formula & space group & system & functional & remark & result & measured \\
\hline
Nb2GeSTe & P3m1 & - & rev-vdW-DF2 & - & density of states within about 0.2 eV of the Fermi energy 0.478 states/eV per atom & - \\
Ru3Ni3Ge2Si2 & Cm & +1% biaxial strain in the (010) plane, other dimensions held & HSE & - & calculated E_gap 0.00 eV & - \\
La4CuIn3 & P4/mmm & - & r²SCAN & - & mean atomic volume 29.1 Å³/atom & - \\
C16H4Cl4N4 & P-1 & - & HSE06+D3 & - & mean atomic volume 13.2 Å³/atom & volume 12.89 Å³/atom (296 K, diffraction) \\
Rb6OSe2 & P-3m1 & - & GGA-PBEsol & - & E_form -1.03 eV/atom & - \\
Fe8Co4GaGe3 & P-43m & - & GGA-PBEsol & - & incompressibility 222 GPa & - \\
N & P63/mmc & at 0.5 GPa & DD-PBE0 & - & calculated direct gap E_g,dir 14.06 eV; optical transition energy (median) 19.19 eV & N2 (Pa-3): optical gap 8.5 eV (film, 6 K, VUV absorption) \\
In5AsAlP7 & R3m & - & r²SCAN & - & mean atomic volume 24.5 Å³/atom & - \\
TiOsFeAl & F-43m & +1.2% biaxial strain in the (001) plane & LDA & - & density of states within about 0.2 eV of the Fermi energy 0.914 states/eV per atom; mean magnitude of the group velocity on the Fermi surface 2.701 10⁵ m/s; spin polarization P close to the Fermi level -31.56 %; largest atomic spin magnetic moment 0.621 μB; MAE (positive for easy axis) -0.074 meV atom⁻¹; magneto-crystalline anisotropy energy (MAE) per volume (positive values favour an easy axis) -0.918 MJ/m³ & - \\
hexagonal Be3N2 & - & +3% biaxial strain in the (0001) plane, other dimensions held & HSE & - & calculated E_gap 4.69 eV & Be3N2 (Ia-3): band gap 3.8 eV (film, ellipsometry) \\
C4H6N2S2Sn & Pmmn & at 2 GPa & HSE06+D3 & - & conduction-band effective mass 0.90 mₑ & - \\
Co5Pd2Ni & R3m & - & GGA-PBEsol & doubtful: the average over energy may be far from the value at the Fermi level itself, and can even change the other way & density of states within about 0.2 eV of the Fermi energy 1.081 states/eV per atom & - \\